Calculated properties

According to GGA-PBEsol, iron trigallide (FeGa3) in P42/mnm has a calculated min. direct gap of 0.609 eV.

At the SevenNet-0 (machine-learned potential) level, mercury telluride (HgTe) in P42/mnm shows a V/N of 39 Å3/atom. Experiment gives HgTe (F-43m) a volume of 33.50 Å³/atom (diffraction).

At the HSE level, K2LiIrCl6 in I4/m shows an elastic constant C13 of 19.97 GPa, an elastic constant C33 of 30.06 GPa, an elastic constant C44 of 9.02 GPa, a Poisson's ratio ν_H in the Hill approximation of 0.336, a longitudinal wave speed c_L in a polycrystal of 3.313 km/s and a S-wave velocity of the polycrystalline material of 1.647 km/s.

According to GGA-PBEsol, Cd2SO in Cm has a mean nearest-neighbour (NN) distance of sulfur for a coordination number of 4 of 2.500 Å and a mean nearest-neighbour (NN) distance of oxygen for a coordination number of 4 of 2.239 Å.

At the BEEF-vdW level, Ca4SnAs in P4/mmm shows an electronic DOS in a window of about ±0.2 eV centered on the Fermi energy of 0.471 states/eV per atom.

According to MS2, AlPO2S2 in P1 has an electron effective mass of 0.83 m₀.

According to r²SCAN, PtNi2Cu3 in P-6m2 has a calculated bandgap of 0.0 eV.

At the GGA-PBEsol level, PdMgSn in F-43m shows a heat of formation of -0.6 eV per atom.

At the HSE level, Pb3Zn3Se5Te in P3m1 shows a heat of formation of -0.5 eV per atom.

At the r²SCAN level, Ba3Rh6Zn2Cd in C2/m shows a V/N of 24 Å3/atom.

According to PBEsol+SOC, Zr2TiSi6 in C222 (remark: doubtful: it includes the strain energy of another functional's geometry) has a heat of formation of -0.6 eV per atom.

At the revTPSS level, RhNiP in P4/nmm shows a calculated bandgap of 0.0 eV.